DFT results

Calculations on In1 Ir1 Mg1 Zr1 (F-43m) with BLYP yield an atomic volume of 19.1 Å³ per atom.
Calculations on Ca2 Pt3 Si1 (R-3m) with PBEsol yield an atomic volume of 17.6 Å³ per atom.
Calculations on In2 S5 Se1 (P1) with r2SCAN+D3(BJ) yield an atomic volume of 25.7 Å³ per atom.
Calculations on Hg2 Mg1 S5 Zn2 (Imm2) with PET-OMAD-S (machine-learned potential) yield an atomic volume of 22.2 Å³ per atom.
With rigid-ion Morse (force field), we obtain for SiO2 (I4/m) an atomic volume of 10.7 Å³ per atom. As measured, SiO2 (P3221) has a volume of 13.03 Å³/atom (diffraction).
Calculations on Cu1 Ga3 Sr2 (Pmm2) with PET-OMAD-S (machine-learned potential) yield an atomic volume of 24.3 Å³ per atom.
Calculations on HfZrPtSe6 (P3m1) (+1% biaxial strain in the (0001) plane) with rVV10 yield an atomic volume of 25.0 Å³ per atom.
With HSE06, we obtain for RbMgSbI6 (P312) an atomic volume of 47.0 Å³ per atom.